First-principles data

Crystal, Space group, Case, Theory, Remark, Result, experimental value
TaCuAl, "Imma, #74", -, MACE-MPA-0 (machine-learned potential), without LO-TO splitting, highest zone-center phonon 438 cm⁻¹, -
Bi2FeAlO6, P4/mmm, -, DFT-PBEsol, doubtful, formation energy -1.57 eV per atom, -
Sn2PtS3Se3, "P3m1, #156", ε_biax = -0.8% in the (0001) plane, rev-vdW-DF2, -, "energy relative to the unstrained cell 1.286 meV/atom; mean in-plane stress, positive in tension -1.127 GPa", -
rhombohedral V2O3, -, -, OFR2, -, density of states within about 0.2 eV of the Fermi level 0.658 states/eV per atom; spin polarisation near the Fermi level 98.86 %; largest spin moment on one atom 1.871 μB, ordered moment = 1.2 μB (for V)
Nb2CoNi2Si4, P3m1, -, DFT-HSE06, -, formation energy -0.16 eV per atom, -
Al7P3As3Sb, "Imm2, #44", -, TM, doubtful, electron effective mass 0.50 electron masses, -
Ta2ReS2Se4, P3m1, -, r²SCAN+D3(BJ), -, density of states within about 0.2 eV of the Fermi level 0.685 states/eV per atom, -
ordered GaSe0.25S0.75, "C2/m, #12", "C2/m ordering, 44% unlike pairs", HSE06+D3, -, volume 22.8 Å³ per atom, -
Cs2ThCl6, "Fm-3m, #225", -, r²SCAN+SOC, doubtful: it includes the strain energy of another functional's geometry, formation energy -2.45 eV per atom, "Cs2ThCl6 (P-3m1): formation enthalpy = -2128 kJ/mol (298 K, solution calorimetry in hydrochloric acid)"
Ni3In, "Pm-3m, #221", -, PET-OMat-S (machine-learned potential), -, volume 13.0 Å³ per atom, -
NiMoSb2, "P63/mmc, #194", -, DFT-r2SCAN, -, formation energy 0.00 eV per atom, -
C17H15AsO4, "P1, #1", -, rVV10, doubtful: the cell isn't fully relaxed, electron effective mass 3.48 electron masses, -
Ti5Co2, "C2/c, #15", -, WC, "doubtful: the average over energy may be far from the value at the Fermi level itself, and can even change the other way", density of states within about 0.4 eV of the Fermi level 1.067 states/eV per atom, -
C6N4, "P21/c, #14", at a pressure of 8 GPa, HSE06+D3, -, lattice constant a 6.335 Å; lattice constant b 5.586 Å; lattice constant c 8.630 Å; density 1.860 g/cm³; mean distance to the nearest neighbour 1.188 Å; shortest distance from N to its first shell of neighbours 1.147 Å, "C6N4 (P21/c): b = 6.214 Å (295 K, diffraction, on the paper's own axes)"
ZrTi2VC4, C2/m, -2.4% biaxial strain in the (001) plane, GFN1-xTB (tight binding), -, "energy relative to the unstrained cell 18.11 meV/atom; mean in-plane stress, positive in tension -13.19 GPa", -
CuGa3As2Se2, "P-4m2, #115", -, TM, -, volume 22.0 Å³ per atom, -
FeSi-type MnSi, -, -, DFT-r2SCAN, -, volume 11.8 Å³ per atom, volume = 11.82 Å³/atom (diffraction)
Zr2Pt6B, "Fm-3m, #225", lattice parameters set to V2Pt6B values, DFT-PBEsol, -, density of states within about 0.2 eV of the Fermi level 1.091 states/eV per atom; elastic constant C11 397.3 GPa; elastic constant C12 314.5 GPa; elastic constant C44 -323.5 GPa, -
SrCaPd2O6, "Amm2, #38", -1.6% uniaxial strain parallel to [010], LAK, doubtful, electron effective mass 1.40 electron masses, -
V3GaC, "Cmcm, #63", -, DFT-r2SCAN, -, longest distance from C to its first shell of neighbours 2.026 Å, -
Rb5AgO2Se, "P4/mmm, #123", -, r²SCAN-L, -, formation energy -1.10 eV per atom, -
LaAgN, "P4/nmm, #129", -, DFT-r2SCAN, -, formation energy -0.68 eV per atom, -
PdSi, "C2/m, #12", lattice parameters set to NiSi values, DFT-r2SCAN, -, bulk modulus 455 GPa, -
YVOSe2, "C2/m, #12", ferromagnetic order, BEEF-vdW, -, density of states within about 0.2 eV of the Fermi level 0.603 states/eV per atom; spin polarisation near the Fermi level 96.11 %; largest spin moment on one atom 1.903 μB, -
Na2NbVS4, "P-6m2, #187", -, DFT (LDA), -, elastic constant C13 44.64 GPa; elastic constant C33 163.2 GPa; elastic constant C44 50.34 GPa; Poisson's ratio (Hill average) 0.238; longitudinal speed of sound in a polycrystal 6.426 km/s; transverse speed of sound in a polycrystal 3.770 km/s, -
InGa3Al4Sb8, "R3m, #160", -, DFT-HSE06, -, formation energy -0.25 eV per atom, -
V3FeAl2C2, P3m1, -2% biaxial strain in the (0001) plane, PET-OMat-S (machine-learned potential), -, volume 11.4 Å³ per atom, -
Sc5Sb4Se, Immm, on the lattice of Sc5Sb4S, DFT-r2SCAN, -, density of states within about 0.2 eV of the Fermi level 0.253 states/eV per atom, -
Mg2SnSiAs4, I-4, +2% biaxial strain in the (100) plane, DFT-PBEsol, -, calculated band gap 0.86 eV, -
MgPd5In2, I4/mmm, -, PET-MAD-S 1.6 (machine-learned potential), -, lowest optical phonon at the zone centre (negative if imaginary) 52.26 cm⁻¹, -
Ca2Sb2O7, P21, -, DFT-PBEsol, -, electron effective mass 0.57 electron masses, -
AgCuZnSnTe4, "Ama2, #40", -, PET-OMAD-S (machine-learned potential), -, formation energy -0.13 eV per atom, -